Relaxed structures from a DFT study of interstitial Pt in GeSe2 (I-42d)

They can include metastable forms and reference structures, such as a clean host or a free molecule. Learned potentials proposed many of the starting structures, and made any amorphous part.

A periodic cell (Ge16PtSe32, charge -1, net moment 1 μB), relaxed in r2SCAN+rVV10:
49
Lattice="-11.5864 0 0 0 -11.5864 0 -5.7932 -5.7932 9.6418" pbc="T T T"
Ge -11.526 -5.776 0.04
Ge -5.836 -5.858 0.131
Se -7.163 -1.379 0.972
Se -10.155 -10.269 1.125
Se -4.346 -10.141 1.214
Se -10.137 -4.293 1.23
Se -4.387 -4.342 1.257
Se -1.587 -1.417 1.331
Se -7.286 -7.243 1.383
Se -1.264 -7.241 1.375
Ge -5.793 -2.763 2.332
Ge -11.642 -2.865 2.404
Ge -11.386 -8.761 2.536
Ge -5.872 -8.831 2.48
Se -7.383 -4.148 3.404
Se -10.201 -12.929 3.504
Se -7.263 -10.365 3.582
Se -13.039 -10.144 3.556
Se -4.413 -7.354 3.646
Se -13.049 -4.319 3.632
Se -4.379 -12.975 3.65
Se -9.86 -7.501 3.874
Ge -8.753 -14.328 4.746
Ge -2.938 -14.477 4.835
Ge -14.436 -8.691 4.831
Ge -8.493 -9.05 5.213
Se -7.117 -6.424 5.567
Se -13.03 -13.032 6.011
Se -10.27 -10.472 6.003
Se -4.289 -10.174 6.027
Se -13.082 -7.22 6.04
Se -4.386 -4.355 5.954
Se -10.198 -4.104 5.997
Se -7.278 -13.046 6.09
Pt -6.96 -8.386 6.956
Ge -8.636 -5.507 7.118
Ge -8.844 -11.751 7.324
Ge -14.449 -11.613 7.255
Ge -14.589 -5.817 7.349
Se -9.994 -7.12 8.234
Se -12.887 -15.831 8.271
Se -16.526 -7.422 8.253
Se -15.961 -13.035 8.414
Se -13.032 -10.2 8.522
Se -7.384 -15.762 8.638
Se -7.441 -10.168 8.568
Se -10.145 -13.161 8.695
Ge -11.491 -5.708 9.455
Ge -6.002 -5.809 9.636

A periodic cell (Ge16PtSe32, charge +2), relaxed in HSE06 with forces of up to 0.11 eV/Å left:
49
Lattice="-11.5864 0 0 0 -11.5864 0 -5.7932 -5.7932 9.6418" pbc="T T T"
Ge -5.887 -11.48 0.1
Ge -11.482 -5.909 0.143
Se -4.416 -4.433 1.136
Se -1.367 -1.358 1.119
Se -10.146 -10.167 1.248
Se -7.254 -7.216 1.238
Se -10.11 -4.323 1.208
Se -7.258 -1.473 1.176
Se -4.397 -10.103 1.264
Se -1.413 -7.276 1.287
Ge -11.554 -2.915 2.412
Ge -5.796 -2.839 2.407
Ge -11.577 -8.737 2.478
Ge -5.825 -8.653 2.46
Se -4.294 -13.024 3.543
Se -13.058 -4.322 3.54
Se -10.136 -13.045 3.615
Se -7.244 -10.124 3.636
Se -10.132 -7.282 3.646
Se -7.171 -4.307 3.638
Se -13.037 -10.161 3.654
Se -4.355 -7.252 3.655
Ge -8.682 -8.699 4.843
Ge -2.912 -8.708 4.828
Ge -8.677 -2.891 4.811
Ge -2.886 -2.884 4.779
Se -13.066 -13.036 6.007
Se -7.259 -13.014 6.024
Se -4.363 -10.159 6.011
Se -13.051 -7.245 5.994
Se -10.119 -4.38 5.961
Se -4.309 -4.332 5.973
Se -10.114 -10.106 6.098
Se -7.26 -7.283 6.096
Ge -14.523 -11.613 7.196
Ge -8.722 -11.615 7.238
Ge -14.451 -5.76 7.172
Ge -8.661 -5.76 7.208
Se -13.023 -15.903 8.391
Se -7.271 -15.895 8.428
Se -15.933 -13.07 8.428
Se -13.065 -10.177 8.371
Se -15.902 -7.195 8.359
Se -10.103 -13.063 8.462
Se -7.129 -10.23 8.514
Se -10.231 -7.156 8.482
Ge -17.289 -17.279 9.503
Ge -11.681 -11.672 9.523
Pt -8.676 -8.693 9.61

A periodic cell (Ge16PtSe32, charge +1, net moment 1 μB), relaxed in HSE06:
49
Lattice="-11.5864 0 0 0 -11.5864 0 -5.7932 -5.7932 9.6418" pbc="T T T"
Ge -5.821 -11.549 0.028
Ge -11.556 -5.829 0.065
Se -10.174 -10.138 1.202
Se -4.35 -10.136 1.198
Se -7.216 -7.251 1.19
Se -1.447 -7.243 1.225
Se -10.162 -4.305 1.204
Se -7.2 -1.492 1.183
Se -4.348 -4.446 1.274
Se -1.432 -1.357 1.268
Ge -11.601 -8.697 2.42
Ge -5.793 -8.699 2.401
Ge -11.59 -2.903 2.446
Ge -5.761 -2.871 2.437
Se -10.133 -13.045 3.614
Se -4.307 -13.034 3.62
Se -13.03 -10.117 3.644
Se -7.253 -10.129 3.582
Se -10.137 -7.266 3.593
Se -4.362 -7.279 3.627
Se -13.046 -4.32 3.633
Se -7.21 -4.309 3.623
Ge -8.685 -8.693 4.787
Ge -2.91 -8.697 4.834
Ge -8.682 -2.891 4.812
Ge -14.479 -14.474 4.853
Se -7.252 -13.031 6.016
Se -4.327 -10.166 6.026
Se -10.119 -10.117 6.018
Se -7.239 -7.264 5.998
Se -13.067 -7.239 6.021
Se -10.112 -4.358 5.994
Se -4.338 -4.338 6.028
Se -13.041 -13.041 6.055
Ge -14.478 -11.591 7.241
Ge -8.695 -11.577 7.194
Ge -14.494 -5.789 7.22
Ge -8.674 -5.811 7.172
Se -10.24 -7.216 8.349
Se -7.289 -15.963 8.427
Se -13.056 -15.944 8.437
Se -7.133 -10.164 8.375
Se -13.03 -10.144 8.425
Se -15.937 -7.222 8.425
Se -15.903 -13.021 8.477
Se -10.087 -12.995 8.452
Ge -11.611 -11.605 9.6
Pt -8.681 -8.687 9.614
Ge -5.778 -5.762 9.59

A periodic cell (Ge16PtSe32), relaxed in HSE06:
49
Lattice="-11.5864 0 0 0 -11.5864 0 -5.7932 -5.7932 9.6418" pbc="T T T"
Ge -0.155 -11.474 0.023
Ge -5.84 -5.842 0.092
Ge -11.504 -5.733 0.054
Se -4.482 -10.126 1.042
Se -7.196 -1.444 1.002
Se -10.138 -10.191 1.204
Se -10.104 -4.229 1.191
Se -1.5 -1.436 1.197
Se -7.316 -7.249 1.281
Se -4.421 -4.365 1.279
Se -1.228 -7.193 1.397
Ge -5.805 -2.787 2.35
Ge -5.927 -8.822 2.393
Ge -11.593 -2.825 2.39
Ge -11.376 -8.693 2.589
Se -10.217 -12.887 3.545
Se -13.007 -10.143 3.546
Se -4.416 -7.391 3.531
Se -7.407 -4.118 3.455
Se -4.366 -12.969 3.594
Se -7.258 -10.328 3.59
Se -13.042 -4.278 3.567
Se -9.83 -7.458 3.927
Ge -2.926 -8.771 4.73
Ge -2.916 -14.444 4.764
Ge -8.777 -14.291 4.779
Ge -8.409 -8.98 5.22
Se -7.115 -6.411 5.575
Se -4.432 -4.322 5.849
Se -13.057 -13.059 6.028
Se -10.173 -10.365 6.045
Se -4.319 -10.199 6.001
Se -13.177 -7.275 5.967
Se -10.194 -4.097 6.029
Se -7.281 -13.018 6.086
Pt -6.837 -8.348 6.932
Ge -14.714 -5.876 7.067
Ge -8.637 -5.496 7.13
Ge -14.463 -11.61 7.239
Ge -8.782 -11.69 7.338
Se -10.043 -7.109 8.182
Se -13.26 -16.061 8.315
Se -16.328 -7.249 8.293
Se -15.968 -12.996 8.425
Se -13.022 -10.199 8.464
Se -7.377 -15.727 8.625
Se -7.371 -10.14 8.553
Se -10.078 -13.092 8.702
Ge -11.607 -5.799 9.403

A periodic cell (Ge16PtSe32, charge -1, net moment 1 μB), relaxed in HSE06:
49
Lattice="-11.5864 0 0 0 -11.5864 0 -5.7932 -5.7932 9.6418" pbc="T T T"
Ge -5.743 -11.586 0.006
Ge -5.841 -5.792 0.013
Ge -11.382 -0.357 0.395
Se -10.03 -9.33 0.753
Se -7.27 -7.252 1.142
Se -4.407 -10.118 1.221
Se -1.496 -7.003 1.185
Se -4.363 -4.353 1.194
Se -1.562 -1.782 1.18
Se -7.165 -1.484 1.199
Se -10.193 -4.363 1.271
Pt -9.861 -11.276 2.141
Ge -11.527 -8.402 2.3
Ge -5.762 -2.923 2.433
Ge -5.906 -8.722 2.532
Ge -11.737 -3.06 2.499
Se -7.859 -10.305 3.436
Se -12.893 -9.996 3.412
Se -4.196 -7.163 3.444
Se -7.277 -4.317 3.6
Se -10.334 -13.083 3.73
Se -4.334 -13.117 3.694
Se -10.29 -7.077 3.824
Se -13.031 -4.457 3.876
Ge -2.798 -8.602 4.637
Ge -8.915 -8.707 4.817
Ge -14.52 -14.551 4.949
Ge -8.634 -14.449 4.86
Se -4.247 -10.073 5.791
Se -7.279 -7.383 5.948
Se -7.255 -12.957 6.033
Se -13.045 -7.241 6.032
Se -13.093 -13.036 6.083
Se -10.276 -10.106 6.159
Se -4.372 -4.355 6.193
Se -9.932 -4.342 6.189
Ge -14.487 -11.459 7.154
Ge -8.746 -11.545 7.225
Ge -14.557 -5.934 7.297
Ge -8.485 -5.865 7.353
Se -16.073 -12.83 8.232
Se -7.304 -10.045 8.333
Se -15.954 -7.449 8.402
Se -10.129 -7.23 8.386
Se -13.101 -16.057 8.464
Se -10.144 -12.986 8.459
Se -13.061 -10.097 8.458
Se -6.956 -16.213 8.694
Ge -5.859 -11.439 9.57

A periodic cell (Ge16PtSe32, charge -2), relaxed in HSE06:
49
Lattice="-11.5864 0 0 0 -11.5864 0 -5.7932 -5.7932 9.6418" pbc="T T T"
Ge -5.816 -5.855 0.1
Se -7.114 -1.332 0.92
Se -10.213 -10.317 1.005
Se -4.378 -4.315 1.188
Se -10.194 -4.248 1.167
Se -4.292 -10.135 1.31
Se -1.246 -7.231 1.297
Se -7.225 -7.233 1.386
Se -1.624 -1.368 1.385
Ge -5.771 -2.736 2.276
Ge -11.398 -8.786 2.446
Ge -11.684 -2.853 2.382
Ge -5.825 -8.804 2.514
Se -7.347 -4.14 3.329
Se -10.179 -12.952 3.429
Se -7.285 -10.331 3.526
Se -4.354 -13.012 3.644
Se -13.046 -10.045 3.577
Se -13.043 -4.307 3.643
Se -4.429 -7.31 3.713
Se -9.891 -7.523 3.78
Ge -8.729 -14.348 4.665
Ge -14.4 -8.572 4.916
Ge -2.963 -2.933 4.871
Ge -8.574 -9.064 5.142
Se -7.194 -6.415 5.54
Se -10.31 -10.537 5.916
Se -10.187 -4.056 5.943
Se -7.301 -13.051 6.034
Se -13.046 -13.013 5.957
Se -4.242 -10.161 5.984
Se -4.308 -4.375 6.07
Se -13.121 -7.151 6.196
Pt -7.093 -8.39 6.905
Ge -8.666 -5.476 7.091
Ge -14.436 -11.6 7.221
Ge -8.875 -11.775 7.256
Ge -14.545 -5.717 7.731
Se -5.121 -7.465 8.126
Se -12.613 -15.674 8.178
Se -9.991 -7.058 8.249
Se -15.959 -13.004 8.374
Se -13.023 -10.209 8.504
Se -7.48 -10.2 8.488
Se -7.431 -15.758 8.627
Se -10.172 -13.169 8.638
Ge -11.437 -17.184 9.463
Ge -6.076 -5.874 9.546
Ge -17.334 -11.543 9.61

A periodic cell (Ge16PtSe32, charge -3, net moment 1 μB), relaxed in HSE06:
49
Lattice="-11.5864 0 0 0 -11.5864 0 -5.7932 -5.7932 9.6418" pbc="T T T"
Ge -5.806 -5.845 0.072
Ge -5.724 -11.591 0.188
Ge -11.556 -0.357 0.293
Se -10.101 -9.257 0.655
Se -1.689 -1.87 0.997
Se -4.272 -4.334 1.099
Se -7.186 -7.319 1.202
Se -1.494 -6.899 1.152
Se -10.224 -4.284 1.292
Se -7.117 -1.581 1.332
Se -4.444 -10.131 1.429
Pt -10.106 -11.217 2.045
Ge -11.551 -8.354 2.242
Ge -11.824 -2.954 2.456
Ge -5.652 -3.033 2.501
Ge -5.885 -8.651 2.912
Se -8.091 -10.39 3.276
Se -12.884 -9.93 3.414
Se -3.951 -7.002 3.352
Se -4.26 -13.124 3.71
Se -10.583 -12.923 3.665
Se -10.33 -7.089 3.817
Se -6.898 -4.529 3.774
Se -13.045 -4.426 3.842
Ge -14.33 -8.482 4.635
Ge -8.601 -2.956 4.632
Ge -8.997 -8.806 4.735
Ge -14.47 -14.534 4.998
Se -4.182 -10.022 5.75
Se -7.356 -7.462 5.861
Se -7.266 -13.051 6.018
Se -13.042 -13.02 6.139
Se -12.98 -7.224 6.126
Se -9.925 -4.38 6.115
Se -10.294 -10.121 6.227
Se -4.29 -4.33 6.289
Ge -14.425 -11.388 7.148
Ge -8.72 -11.626 7.164
Ge -8.59 -5.929 7.278
Ge -14.506 -5.936 7.386
Se -16.02 -12.756 8.199
Se -7.297 -10.069 8.249
Se -16.002 -7.444 8.368
Se -10.132 -13.016 8.456
Se -13.003 -10.099 8.522
Se -10.177 -7.245 8.459
Se -7.062 -16.227 8.557
Se -13.106 -16.085 8.634
Ge -5.821 -11.386 9.533

A periodic cell (Ge16PtSe32, charge -4), relaxed in HSE06:
49
Lattice="-11.5864 0 0 0 -11.5864 0 -5.7932 -5.7932 9.6418" pbc="T T T"
Ge -5.857 -5.469 0.18
Pt -7.204 -8.288 0.345
Se -10.263 -10.299 0.905
Se -1.45 -7.267 0.986
Se -10.297 -4.455 1.14
Se -7.116 -1.375 1.113
Se -4.282 -4.043 1.245
Se -1.548 -1.412 1.439
Se -4.091 -10.589 1.514
Se -7.296 -6.359 1.781
Ge -5.805 -9.035 2.129
Ge -11.69 -8.77 2.119
Ge -11.616 -2.99 2.359
Ge -5.718 -2.695 2.507
Se -10.125 -7.438 3.308
Se -10.138 -13.032 3.487
Se -4.551 -7.494 3.52
Se -13.002 -10.106 3.571
Se -7.204 -10.328 3.668
Se -13.028 -4.366 3.671
Se -4.231 -13.022 3.833
Se -7.144 -4.051 3.824
Ge -8.729 -8.831 4.612
Ge -2.978 -8.732 4.801
Ge -8.709 -14.268 4.889
Ge -14.458 -3.003 4.996
Se -7.359 -7.235 5.705
Se -12.846 -13.043 5.82
Se -10.123 -4.339 5.796
Se -10.216 -10.142 5.895
Se -4.189 -10.384 6.102
Se -13.312 -7.268 6.098
Se -4.293 -4.42 6.154
Se -7.39 -12.923 6.333
Ge -8.754 -5.853 7.009
Ge -14.134 -11.681 7.289
Ge -8.863 -11.368 7.406
Ge -14.641 -5.926 7.777
Se -4.986 -7.574 8.152
Se -10.212 -7.287 8.168
Se -12.4 -15.722 8.346
Se -12.84 -9.955 8.252
Se -7.409 -16.083 8.367
Se -10.329 -12.828 8.598
Se -7.595 -9.887 8.637
Se -15.007 -13.265 8.757
Ge -5.801 -11.607 9.115
Ge -6.004 -6.04 9.518
Ge -11.328 -5.775 9.609

A periodic cell (Ge16PtSe32, charge +4), relaxed in HSE06 with forces of up to 0.11 eV/Å left:
49
Lattice="-11.5864 0 0 0 -11.5864 0 -5.7932 -5.7932 9.6418" pbc="T T T"
Ge -0.267 -11.522 0.001
Ge -11.349 -5.896 0.033
Ge -5.783 -11.54 0.072
Ge -5.742 -5.759 0.15
Pt -11.135 -3.47 0.334
Se -1.487 -1.878 0.886
Se -9.167 -4.716 0.998
Se -7.175 -7.328 1.143
Se -1.49 -7.018 1.184
Se -4.386 -4.225 1.241
Se -4.32 -10.127 1.276
Se -7.23 -1.36 1.303
Se -10.481 -10.257 1.419
Ge -5.806 -8.743 2.443
Ge -11.826 -8.605 2.469
Ge -5.782 -2.758 2.511
Ge -11.661 -2.831 2.589
Se -10.155 -12.997 3.638
Se -4.108 -13.016 3.561
Se -7.427 -10.044 3.568
Se -10.35 -7.137 3.577
Se -12.99 -4.391 3.71
Se -13.236 -10.047 3.752
Se -4.552 -7.213 3.759
Se -7.102 -4.243 3.784
Ge -8.774 -8.482 4.718
Ge -8.763 -2.919 4.844
Ge -3.125 -8.612 4.934
Ge -14.423 -2.93 4.876
Se -7.372 -7.033 5.921
Se -7.288 -13.052 5.98
Se -13.02 -12.957 6.046
Se -4.686 -10.604 5.973
Se -10.254 -4.254 6.049
Se -10.144 -9.923 6.057
Se -4.272 -4.353 6.087
Se -13.207 -7.485 6.3
Ge -8.691 -11.473 6.968
Ge -8.851 -5.732 7.219
Ge -14.67 -11.951 7.311
Ge -14.439 -5.755 7.367
Se -6.347 -10.073 7.669
Se -10.017 -12.757 8.425
Se -10.253 -7.201 8.416
Se -13.046 -15.9 8.549
Se -7.458 -15.875 8.478
Se -16.043 -13.392 8.49
Se -16.115 -7.104 8.451
Se -13.534 -10.264 8.739

A periodic cell (Ge16PtSe32, charge +3, net moment 1 μB), relaxed in HSE06 with forces of up to 0.14 eV/Å left:
49
Lattice="-11.5864 0 0 0 -11.5864 0 -5.7932 -5.7932 9.6418" pbc="T T T"
Ge -5.826 -11.644 0.127
Ge -5.724 -5.858 0.103
Pt -10.787 -3.238 0.402
Se -8.749 -4.369 0.775
Se -1.279 -1.828 0.923
Se -10.256 -10.118 1.223
Se -7.25 -7.279 1.192
Se -1.469 -6.987 1.182
Se -4.382 -4.31 1.246
Se -4.418 -10.201 1.343
Se -7.274 -1.511 1.382
Ge -11.677 -8.555 2.329
Ge -5.847 -8.7 2.488
Ge -5.81 -2.959 2.57
Ge -11.638 -2.952 2.662
Se -13.108 -10.022 3.497
Se -10.216 -7.174 3.545
Se -7.36 -10.086 3.647
Se -10.105 -13.122 3.652
Se -4.3 -13.097 3.668
Se -4.441 -7.21 3.665
Se -13.072 -4.431 3.729
Se -7.212 -4.42 3.802
Ge -8.859 -8.654 4.793
Ge -2.953 -8.65 4.781
Ge -14.495 -14.518 4.929
Ge -8.708 -2.985 4.951
Se -10.312 -10.22 5.868
Se -7.302 -13.025 6.016
Se -4.415 -10.079 5.996
Se -7.443 -7.219 6.023
Se -13.075 -13.024 6.107
Se -13.042 -7.347 6.076
Se -10.256 -4.312 6.12
Se -4.306 -4.38 6.16
Ge -14.637 -11.597 7.127
Ge -8.841 -11.611 7.1
Ge -14.41 -5.863 7.278
Ge -8.851 -5.81 7.286
Se -7.493 -10.069 8.246
Se -16.221 -7.177 8.271
Se -10.244 -13.036 8.371
Se -7.436 -15.91 8.487
Se -13.134 -10.144 8.506
Se -10.2 -7.279 8.545
Se -13.106 -16.029 8.602
Se -16.003 -12.829 8.584
Ge -5.916 -17.253 9.623
Ge -5.945 -11.286 9.552

A periodic cell (Ge16PtSe32, charge +2), relaxed in DD-RSH-CAM:
49
Lattice="-11.5864 0 0 0 -11.5864 0 -5.7932 -5.7932 9.6418" pbc="T T T"
Ge -5.887 -11.487 0.105
Ge -11.486 -5.895 0.15
Se -4.419 -4.426 1.129
Se -1.361 -1.37 1.115
Se -10.148 -10.17 1.242
Se -7.249 -7.217 1.235
Se -10.098 -4.322 1.211
Se -7.263 -1.475 1.181
Se -4.396 -10.107 1.26
Se -1.408 -7.273 1.288
Ge -11.555 -2.922 2.407
Ge -5.792 -2.838 2.401
Ge -11.581 -8.742 2.474
Ge -5.819 -8.654 2.455
Se -4.29 -13.026 3.536
Se -13.063 -4.319 3.541
Se -10.137 -13.048 3.603
Se -7.246 -10.111 3.636
Se -10.136 -7.29 3.642
Se -7.171 -4.296 3.636
Se -13.04 -10.155 3.66
Se -4.355 -7.253 3.652
Ge -8.681 -14.474 4.81
Ge -8.687 -8.698 4.85
Ge -2.915 -8.705 4.832
Ge -2.889 -2.883 4.783
Se -13.065 -13.036 6.007
Se -7.264 -13.017 6.03
Se -4.361 -10.159 6.013
Se -13.046 -7.249 5.993
Se -10.111 -4.381 5.97
Se -4.307 -4.334 5.977
Se -10.122 -10.104 6.103
Se -7.251 -7.287 6.095
Ge -14.522 -11.612 7.194
Ge -8.724 -11.611 7.236
Ge -14.449 -5.766 7.167
Ge -8.656 -5.77 7.207
Se -13.021 -15.914 8.392
Se -7.275 -15.895 8.421
Se -15.937 -13.054 8.437
Se -13.061 -10.184 8.371
Se -15.907 -7.184 8.362
Se -10.102 -13.061 8.459
Se -7.139 -10.236 8.518
Se -10.223 -7.146 8.491
Ge -5.714 -17.279 9.504
Ge -11.674 -11.671 9.525
Pt -8.675 -8.693 9.606

A periodic cell (Ge16PtSe32, charge +1, net moment 1 μB), relaxed in DD-RSH-CAM:
49
Lattice="-11.5864 0 0 0 -11.5864 0 -5.7932 -5.7932 9.6418" pbc="T T T"
Ge -5.827 -11.545 0.025
Ge -11.55 -5.833 0.062
Se -10.177 -10.132 1.202
Se -4.36 -10.139 1.202
Se -7.218 -7.256 1.191
Se -1.438 -7.242 1.225
Se -10.166 -4.309 1.206
Se -7.195 -1.488 1.182
Se -4.373 -4.451 1.279
Se -1.411 -1.35 1.269
Ge -11.6 -8.695 2.424
Ge -5.793 -8.696 2.404
Ge -11.586 -2.9 2.445
Ge -5.769 -2.874 2.439
Se -10.132 -13.049 3.616
Se -4.309 -13.039 3.613
Se -13.03 -10.116 3.641
Se -7.249 -10.126 3.585
Se -10.136 -7.266 3.597
Se -4.358 -7.282 3.626
Se -13.043 -4.315 3.629
Se -7.213 -4.309 3.626
Ge -14.479 -14.474 4.847
Ge -8.685 -8.694 4.786
Ge -2.907 -8.698 4.83
Ge -8.682 -2.891 4.813
Se -7.256 -13.032 6.016
Se -4.322 -10.161 6.025
Se -10.111 -10.118 6.022
Se -7.253 -7.265 6.006
Se -13.077 -7.239 6.023
Se -10.11 -4.357 5.991
Se -4.329 -4.338 6.025
Se -13.049 -13.041 6.053
Ge -14.479 -11.588 7.239
Ge -8.693 -11.581 7.196
Ge -14.494 -5.788 7.223
Ge -8.676 -5.802 7.176
Se -10.246 -7.195 8.344
Se -7.284 -15.962 8.43
Se -13.059 -15.941 8.436
Se -13.027 -10.153 8.426
Se -7.126 -10.185 8.37
Se -15.937 -7.221 8.424
Se -15.899 -13.019 8.474
Se -10.09 -12.994 8.45
Ge -5.772 -17.345 9.589
Ge -11.614 -11.613 9.602
Pt -8.68 -8.69 9.613

A periodic cell (Ge16PtSe32), relaxed in DD-RSH-CAM with forces of up to 0.11 eV/Å left:
49
Lattice="-11.5864 0 0 0 -11.5864 0 -5.7932 -5.7932 9.6418" pbc="T T T"
Ge -0.152 -11.473 0.023
Ge -5.841 -5.841 0.094
Ge -11.5 -5.74 0.057
Se -4.489 -10.131 1.046
Se -7.192 -1.445 0.999
Se -10.145 -10.183 1.199
Se -10.111 -4.234 1.194
Se -1.495 -1.433 1.197
Se -7.312 -7.252 1.277
Se -4.428 -4.363 1.28
Se -1.229 -7.191 1.396
Ge -5.928 -8.822 2.393
Ge -11.594 -2.825 2.389
Ge -5.805 -2.783 2.35
Ge -11.384 -8.692 2.585
Se -10.217 -12.895 3.546
Se -13.008 -10.141 3.549
Se -4.416 -7.398 3.532
Se -7.404 -4.111 3.455
Se -4.365 -12.972 3.594
Se -7.257 -10.32 3.591
Se -13.039 -4.272 3.569
Se -9.842 -7.463 3.924
Ge -2.925 -8.774 4.73
Ge -2.914 -14.443 4.765
Ge -8.774 -14.291 4.778
Ge -8.412 -8.974 5.216
Se -7.124 -6.416 5.581
Se -4.426 -4.32 5.85
Se -13.063 -13.06 6.032
Se -10.168 -10.361 6.045
Se -4.311 -10.205 5.996
Se -13.183 -7.274 5.964
Se -10.189 -4.097 6.025
Se -7.288 -13.019 6.09
Pt -6.842 -8.351 6.931
Ge -14.707 -5.869 7.067
Ge -8.64 -5.496 7.128
Ge -14.462 -11.61 7.24
Ge -8.785 -11.688 7.338
Se -10.047 -7.105 8.181
Se -13.251 -16.058 8.309
Se -16.318 -7.237 8.293
Se -15.964 -12.995 8.425
Se -13.02 -10.205 8.462
Se -7.376 -15.737 8.625
Se -7.366 -10.156 8.556
Se -10.078 -13.084 8.703
Ge -11.609 -5.8 9.403

A periodic cell (Ge16PtSe32, charge -1, net moment 1 μB), relaxed in DD-RSH-CAM:
49
Lattice="-11.5864 0 0 0 -11.5864 0 -5.7932 -5.7932 9.6418" pbc="T T T"
Ge -5.744 -11.587 0.004
Ge -5.841 -5.796 0.007
Ge -11.384 -0.347 0.386
Se -10.034 -9.342 0.759
Se -7.261 -7.256 1.143
Se -4.418 -10.117 1.224
Se -1.489 -7.003 1.184
Se -4.376 -4.354 1.195
Se -1.552 -1.776 1.182
Se -7.159 -1.486 1.197
Se -10.196 -4.364 1.268
Pt -9.87 -11.285 2.139
Ge -11.528 -8.406 2.298
Ge -5.762 -2.92 2.437
Ge -5.902 -8.717 2.54
Ge -11.733 -3.061 2.498
Se -7.859 -10.289 3.425
Se -12.9 -9.991 3.411
Se -4.187 -7.161 3.439
Se -7.278 -4.316 3.597
Se -10.326 -13.101 3.73
Se -4.332 -13.118 3.694
Se -10.293 -7.084 3.82
Se -13.03 -4.45 3.875
Ge -2.799 -8.598 4.638
Ge -8.912 -8.705 4.814
Ge -14.521 -14.551 4.95
Ge -8.632 -14.453 4.862
Se -4.239 -10.072 5.793
Se -7.267 -12.956 6.038
Se -7.285 -7.383 5.951
Se -13.05 -7.242 6.035
Se -13.098 -13.037 6.082
Se -10.267 -10.103 6.157
Se -4.366 -4.356 6.194
Se -9.93 -4.341 6.189
Ge -14.488 -11.461 7.156
Ge -8.748 -11.541 7.232
Ge -14.555 -5.933 7.3
Ge -8.488 -5.864 7.351
Se -16.07 -12.829 8.237
Se -7.302 -10.043 8.335
Se -15.951 -7.446 8.406
Se -10.128 -7.227 8.385
Se -13.1 -16.059 8.465
Se -10.143 -12.99 8.459
Se -13.062 -10.102 8.458
Se -6.966 -16.211 8.69
Ge -5.859 -11.438 9.567

A periodic cell (Ge16PtSe32, charge -2), relaxed in DD-RSH-CAM:
49
Lattice="-11.5864 0 0 0 -11.5864 0 -5.7932 -5.7932 9.6418" pbc="T T T"
Ge -5.816 -5.855 0.1
Se -7.106 -1.331 0.92
Se -10.21 -10.313 1.007
Se -4.382 -4.314 1.187
Se -10.203 -4.247 1.171
Se -4.296 -10.138 1.315
Se -1.25 -7.229 1.295
Se -7.22 -7.233 1.386
Se -1.621 -1.367 1.381
Ge -5.772 -2.738 2.277
Ge -11.403 -8.786 2.439
Ge -11.686 -2.849 2.382
Ge -5.824 -8.803 2.514
Se -7.345 -4.135 3.334
Se -10.177 -12.958 3.433
Se -7.283 -10.323 3.531
Se -4.354 -13.015 3.642
Se -13.046 -10.039 3.576
Se -13.042 -4.304 3.642
Se -4.428 -7.317 3.714
Se -9.9 -7.531 3.775
Ge -8.726 -14.348 4.668
Ge -14.401 -8.574 4.916
Ge -2.964 -2.934 4.866
Ge -8.574 -9.056 5.14
Se -7.2 -6.425 5.542
Se -10.303 -10.532 5.917
Se -10.183 -4.058 5.939
Se -13.056 -13.014 5.958
Se -7.302 -13.049 6.034
Se -4.239 -10.162 5.984
Se -4.303 -4.377 6.068
Se -13.13 -7.153 6.199
Pt -7.095 -8.393 6.903
Ge -8.667 -5.478 7.085
Ge -14.437 -11.597 7.222
Ge -8.872 -11.773 7.255
Ge -14.547 -5.716 7.735
Se -5.121 -7.458 8.132
Se -12.61 -15.677 8.178
Se -9.996 -7.049 8.247
Se -15.96 -12.998 8.373
Se -13.022 -10.213 8.504
Se -7.468 -10.216 8.483
Se -7.432 -15.772 8.624
Se -10.171 -13.161 8.633
Ge -11.438 -17.18 9.465
Ge -17.333 -11.546 9.615
Ge -6.07 -5.872 9.552

A periodic cell (Ge16PtSe32, charge -3, net moment 1 μB), relaxed in DD-RSH-CAM:
49
Lattice="-11.5864 0 0 0 -11.5864 0 -5.7932 -5.7932 9.6418" pbc="T T T"
Ge -5.805 -5.846 0.063
Ge -5.725 -11.593 0.19
Ge -11.557 -0.352 0.296
Se -10.108 -9.269 0.66
Se -1.685 -1.869 0.996
Se -4.283 -4.334 1.098
Se -7.175 -7.319 1.199
Se -1.486 -6.901 1.152
Se -10.226 -4.282 1.289
Se -7.114 -1.582 1.333
Se -4.452 -10.131 1.432
Pt -10.107 -11.222 2.045
Ge -11.551 -8.357 2.241
Ge -11.822 -2.952 2.454
Ge -5.651 -3.03 2.502
Ge -5.886 -8.651 2.918
Se -8.093 -10.383 3.282
Se -3.946 -7.003 3.35
Se -12.891 -9.926 3.413
Se -4.259 -13.127 3.711
Se -10.582 -12.933 3.665
Se -10.331 -7.094 3.814
Se -6.893 -4.524 3.776
Se -13.043 -4.418 3.84
Ge -14.328 -8.477 4.635
Ge -8.6 -2.958 4.631
Ge -8.996 -8.803 4.736
Ge -14.469 -14.533 4.999
Se -4.172 -10.021 5.75
Se -7.358 -7.459 5.86
Se -7.279 -13.052 6.022
Se -13.046 -13.019 6.139
Se -12.983 -7.226 6.129
Se -9.925 -4.378 6.11
Se -10.288 -10.119 6.224
Se -4.286 -4.33 6.286
Ge -8.725 -11.623 7.17
Ge -14.427 -11.391 7.151
Ge -8.592 -5.929 7.27
Ge -14.505 -5.934 7.384
Se -16.02 -12.753 8.206
Se -7.296 -10.071 8.249
Se -16.001 -7.434 8.373
Se -10.131 -13.022 8.455
Se -13.003 -10.101 8.517
Se -10.176 -7.235 8.457
Se -7.068 -16.237 8.554
Se -13.106 -16.093 8.636
Ge -5.822 -11.384 9.534
